DFT results

Measurements on unstrained CsMnF3 (Pm-3m) find an ordered moment of 4.77 μB (for Mn, 10 K, neutron powder diffraction). When cubic CsMnF3 [Pm-3m] (on the lattice of CsCdF3) is calculated with PBE+U, the shear modulus (VRH average) is 20.31 GPa, the isotropic Young's modulus in the Voigt–Reuss–Hill (VRH) scheme is 50.74 GPa, the second-order elastic constant C<sub>11</sub> is 51.95 GPa, the second-order elastic constant C<sub>12</sub> is 24.55 GPa, the second-order elastic constant C<sub>44</sub> is 26.45 GPa and the maximum atom-resolved spin moment is 4.702 μB.